First-principles data

InCu2BSe4 (I-4, #82) | perturbation theory (r2SCAN) | high-frequency dielectric constant used as input to AMSET 9.3
Cd3Te2Se (Cc, #9), temperature: 600, carriers: holes, doping: 19 | strained cells' stresses (r2SCAN+rVV10) | longitudinal modulus used as AMSET input 65 GPa
BaCs2Br4 (I-42d, #122) | TASK | calculated energy difference ΔEg between the smallest direct and fundamental band gaps in TASK 0.08 eV
(101)-oriented Pt2DySi2 surface (P4/nmm, #129) | r2SCAN meta-GGA | surface formation energy 1.49 J/m^2
LaTlO3 (P2_1/m, #11) | HSE06 hybrid DFT | E_form -2.05 eV atom⁻¹
olivine CoLiAsO4 | r2SCAN+U | bulk modulus B0 93 GPa
ZnSrF4 (C2/c, #15) | HSE06 hybrid DFT | magnetic moment 0.00 μB/atom
Zr2TaC3 (C2/m) | anisotropic Eliashberg theory in r2SCAN | r2SCAN superconducting critical temperature from the anisotropic Eliashberg equations 1.9 K
Co7Ti4Si6 (Im-3m, #229) | r2SCAN meta-GGA | ρ(300 K) for 8 nm × 8 nm wire from r2SCAN 200.0 μΩ cm
YZnPO (R-3m) | r2SCAN+rVV10 | density ρ 5.14 g/cm3 | formation energy with respect to competing phases -48 meV atom⁻¹ | cohesive energy (E_coh) 5.22 eV atom⁻¹
Hf3InN2 (P6_3/mmc, #194) | r2SCAN meta-GGA | volume per atom 15.0 Å³/atom
TiHfN (Cmmm, #65) | r2SCAN meta-GGA | density ρ 9.64 g/cm3 | formation energy with respect to competing phases 18 meV atom⁻¹ | cohesive energy (E_coh) 6.70 eV atom⁻¹ | total density of states (TDOS) at EF 0.42 per eV per atom
K3SbSe3 (P2_13, #198) | perturbation theory (r2SCAN) | high-frequency dielectric constant used as input to AMSET 4.1
Bi4O7 (P-1, #2) | r2SCANh | calculated Eg^dir 2.40 eV | calculated SOC-corrected band gap 2.24 eV | density ρ 9.22 g/cm3 | formation energy with respect to competing phases -10 meV atom⁻¹; vs expt.: band gap 1.82 eV (powder, UV-vis diffuse reflectance), band gap 1.89 eV (optical gap quoted from earlier work)
ZrTe5 (Cmcm, #63) | r2SCAN+rVV10, with independent particles | 365 nm k value of the film 1.81 | 365 nm refractive index (RI) of the film 2.80
NiYGe (Pnma, #62) | r2SCAN, Reuss's bound at 300 K | r2SCAN Reuss-averaged bulk modulus at room temperature 105.5 GPa